DFT results

formula; space group; system; functional; remark; magnetic moment [μB/atom]; experiment
Mn2CoSn; No. 216; -; SCAN; doubtful: the run may have ended in a false, metastable or unconverged electronic or spin state; 2.3; saturation moment per atom 0.745 μB (polycrystal, 5 K, SQUID)
Sr2ZrMnO6; Fm-3m; -; hybrid DFT (HSE06); not the ground state; 0.3; -
Ni2PdIn; P4/mmm; -; DFT (PBEsol); -; 0.2; -
TiV2SnS8; No. 10; -; rVV10; -; 0.2; -
Mn2CoZn; No. 99; -; hybrid DFT (HSE06); -; 2.6; -
FeCo4Ga3; P4/mmm; -; DFT (PBEsol); -; 0.7; -
Ba2IrPtO6; Fm-3m; -; PBEsol+U; "not the ground state; doubtful: a missing or small moment may come from starting with too little spin, or none"; 0.0; -
YCoSi2; No. 63; using the LaCoSi2 cell parameters; DFT (PBEsol); -; 0.1; -
MoCo4Al3; No. 123; -; vdW-DF-cx; -; 0.4; -
CdRuF6; R-3; -; DFT (r2SCAN); -; 0.2; -
Mg3NiO4; No. 221; +3% strain along the [110] axis, no transverse cell relaxation; DFT (LDA); -; 0.0; -
TiW2Co; Imm2; -; optB88-vdW; -; 0.3; -
CsFeF6; No. 166; -; r2SCAN+rVV10; -; 0.4; -
Mn5Sn; No. 65; -; DFT (LDA); -; 0.5; -
TiWS2Te2; No. 187; uniaxially strained by +1% along [11-20]; optB88-vdW; doubtful: the cells may be in different spin or electronic states, so their differences needn't come from the stated change; 0.0; -
Fe2GaB2; No. 65; -; r2SCAN+SOC; -; 0.6; -